{"compound": "Fe3GaSi2", "space_group": "No. 191", "system": "-0.8% equibiaxial strain in (0001)", "method": "PET-OMat-S (machine-learned potential)", "average volume per atom [Å³ per atom]": 13}
{"compound": "AlNbO6Sn2", "space_group": "No. 25", "method": "r2SCAN", "average volume per atom [Å³ per atom]": 13}
{"compound": "1T-niobium(IV) telluride", "method": "r2SCAN+rVV10", "average volume per atom [Å³ per atom]": 27, "expt.": "NbTe2 (C2/m): volume = 26.20 Å³/atom (diffraction)"}
{"compound": "CdMg2S5Zn2", "space_group": "No. 119", "system": "-1.5% equibiaxial strain in (001)", "method": "LDA", "average volume per atom [Å³ per atom]": 21}
{"compound": "AgCNS", "space_group": "C2/c", "system": "at 12 GPa", "method": "r2SCAN", "average volume per atom [Å³ per atom]": 14, "expt.": "AgCNS (C2/c) at ambient pressure: volume = 18.00 Å³/atom (293 K, diffraction)"}
{"compound": "MgNaAgSnS4", "space_group": "I-4", "system": "+0.8% uniaxial strain along [001]", "method": "r2SCAN", "average volume per atom [Å³ per atom]": 25}
{"compound": "MgN2Zr", "space_group": "No. 166", "system": "-2% equibiaxial strain in (0001)", "method": "PBEsol", "average volume per atom [Å³ per atom]": 11}
{"compound": "BaF6W", "space_group": "No. 225", "method": "PBEsol", "average volume per atom [Å³ per atom]": 23}
{"compound": "LiS8", "space_group": "C2/m", "method": "BEEF-vdW", "average volume per atom [Å³ per atom]": 23}
{"compound": "InGa2AlP4", "space_group": "C2/m", "method": "r2SCAN", "average volume per atom [Å³ per atom]": 18}
{"compound": "NiAs-type IrSn", "space_group": "No. 194", "method": "r2SCAN+SOC", "average volume per atom [Å³ per atom]": 19, "expt.": "volume = 19.05 Å³/atom (diffraction)"}
{"compound": "indium(II) sulfide", "space_group": "No. 216", "method": "optB88-vdW", "average volume per atom [Å³ per atom]": 31, "expt.": "InS (Pnnm): volume = 23.29 Å³/atom (diffraction)"}